Computed values

| crystal | space group | system | theory | incompressibility [GPa] | experiment |
|---|---|---|---|---|---|
| Pt₄SnSi₃S₄ | P1 | - | PET-MAD-S 1.6 (machine-learned potential) | 141 | - |
| Al₄PNSb₂ | P4̄m2 | - | HSE06 | 80 | - |
| Ca₂PbSnO₆ | P2₁/c | - | MACE-MPA-0 (machine-learned potential) | 134 | - |
| zinc-blende MgSe | F4̄3m | under 0.5 GPa | PBEsol | 50 | MgSe (Fm-3m): bulk modulus 62.8 GPa (powder, energy-dispersive X-ray diffraction under pressure) |
| Ga4B2N4AsP | Cm | - | PBEsol | 167 | - |
| Mg₄TiAg | P4/mmm | - | PBEsol | 56 | - |
| TiMo₂ | Cmcm | - | EAM (force field) | 198 | - |
| RbK₃Tl₂I₆ | C2 | - | PET-MAD-S 1.6 (machine-learned potential) | 12 | - |
| In₄GaNAs₄ | I4̄ | - | PBEsol | 68 | - |
| Ga₄PAsSb₂ | Pmm2 | - | vdW-DF3-opt2 | 57 | - |
| HfRuRhGa | F4̄3m | - | LDA | 233 | - |
| LaAuSi | Pmmm | - | PBEsol | 96 | - |
| CaMg₃ | P6₃/mmc | - | r²SCAN | 32 | - |
| Cs₂CaGeCl₆ | Fm3̄m | - | PET-MAD-S 1.6 (machine-learned potential) | 28 | - |
| Al4Sn | I4/m | - | MACE-MPA-0 (machine-learned potential) | 62 | - |
| AgAl₂AsSe₂ | I4̄m2 | - | PBEsol | 65 | - |
| HfVS4 | P2/m | - | rVV10 | 42 | - |
| SrRuCoAs₂ | I4̄m2 | - | HSE06 | 88 | - |
| Ti₂HfN₃ | Immm | - | HSE06 | 289 | - |
| Ti2PtPd | Cmmm | - | PBEsol | 198 | - |
| K₂LuGaO₄ | P2/m | - | MACE-MPA-0+D3(BJ) (machine-learned potential) | 97 | - |
| NiCo₂SiGe | P6̄m2 | - | PBEsol | 205 | - |
| L12 ScAl₃ | - | - | PET-OMAD-S (machine-learned potential) | 83 | bulk modulus 91.5 GPa (L12 ordered cubic, 298 K) |
| La2PTe | R-3m | - | HSE06 | 67 | - |
| TaRhPdAg | Pmmm | - | PBEsol | 222 | - |
| PtNi₂Si₄ | R3̄m | - | MACE-MPA-0 (machine-learned potential) | 168 | - |
| Y₃PdAg₂ | P4/mmm | - | PBEsol | 83 | - |
| Pt₃S₂Se₄ | P3̄m1 | - | rVV10 | 52 | - |
| Y₂Ag₂Te | P6̄m2 | - | PBEsol | 70 | - |
| Y₄Pd₃PtBi₄ | P4̄3m | - | HSE06 | 88 | - |
| In₂Ga₂Sb₃As | C2 | - | PET-MAD-S 1.6 (machine-learned potential) | 48 | - |
| Hf₂TaNbN₄ | P3m1 | - | PBEsol | 312 | - |